Calculated properties

Au4Ti (space group No. 12), Co-for-Ti substitution (Co_Ti), 1 in 6 by r²SCAN -> ΔE_sub 1.8 eV
β-O3W (space group No. 60) by r²SCAN+rVV10 (remark: doubtful: it includes the strain energy of another functional's geometry) -> ΔH_f -2.3 eV per atom; vs measured: O3W (P21/c): formation enthalpy -842.9 kJ/mol
MoIrAl (space group Imma), (001) surface, 11.2 Å film by r²SCAN -> nearest-neighbor distance averaged over all atoms 2.445 Å, slab thickness d between the centres of the outermost atoms 10.19 Å, shortest interatomic distance 2.365 Å
BeMgTe3Zn (space group No. 156), (11-20) face, 8.5 Å film by HISS+SOC -> calculated minimum direct band gap 3.291 eV
FLaPRh (space group No. 129), (100) face, 9.7 Å film by PBEsol+DMFT -> calculated energy gap 0.0 eV
ScIn2Ga3N6 (space group Cm), neutral N vacancy (site 1 of 6), 36-atom cell by PBEsol -> calculated largest spacing between adjacent energy levels near the Fermi level 1.622 eV, calculated electronic gap between occupied and empty levels 0.000 eV
Al3Cr, thin (0001)-oriented layer, about 9 Å thick, with Ga for the outermost Al by PBEsol+DMFT -> maximum long-time d-shell magnetic moment in the paramagnetic phase 3.205 μB, largest instantaneous d-shell magnetic moment 3.506 μB
Hg2MgTe3 (space group No. 44), (010) face, 20.6 Å film by r²SCAN -> electron affinity 4.5 eV
MgV2Cl6 (space group C2/m), sheet, 1 layer by HSE06+D3(BJ) (remark: not the ground state) -> electron effective mass 0.98 m0
BaCo2O8P2 (space group No. 148), neutral Co vacancy defect (Vac_Co), 52-atom cell by r²SCAN (remark: doubtful: the cells may differ in a second way, such as a distortion that only some of them made, so their differences needn't come from the stated change) -> calculated largest spacing between adjacent energy levels near the Fermi level 0.859 eV
SnTe8Zr3 (space group No. 186), neutral Te vacancy defect (Vac_Te) (site 4 of 4), 24-atom cell by PBEsol -> electronic density of states near the Fermi level (within about 0.4 eV) 0.420 states/eV per atom
ordered In0.25Al0.75As (space group No. 156), (11-20) face, 4.1 Å film by PBEsol -> electron affinity 3.7 eV
Nb4Ni9Ti2 (space group No. 8) by PET-OMat-S (machine-learned potential) -> average volume per atom 13 Å³/atom
ordered CdS0.125Te0.875 (space group No. 38), neutral Te vacancy defect (Vac_Te) (site 1 of 4), 32-atom cell by r²SCAN -> mean radial shift ⟨Δr⟩ of the defect's first neighbours (negative if inward) -0.118 Å, maximum host-atom displacement Δr_max 0.926 Å
NiTi3 (space group No. 63), (001) face, 4.1 Å film by HSE06 (remark: doubtful: it includes the strain energy of another functional's geometry) -> surface energy per unit area 2.0 J/m^2
Sb4As2TeS3 (space group Cm) by r²SCAN+D3(BJ) -> average volume per atom 26 Å³/atom